Simulation summary

Calculations on AlGa3Sn4O14 (P1) (on the lattice of AlGa3Ge4O14) with HSE06 (remark: doubtful: a control may not isolate what it is meant to, or may not be quite as described) yield a calculated band-gap energy of 3.0 eV.

With LDA, we obtain for Cd3Dy (Fm-3m) (remark: not the ground state) a net magnetic moment μ of 1.2 Bohr magnetons per atom.

Calculations on Hf2V2SiGe (Cmmm) with r2SCAN yield a formation enthalpy of -0.7 eV/atom.

Calculations on α-NbO2 (pressurized to 6 GPa) with PET-MAD-S 1.6 (machine-learned potential) yield a volume of 11 A^3/atom. Measurements on NbO2 (I41/a) at ambient pressure find a volume of 11.59 Å³/atom (diffraction).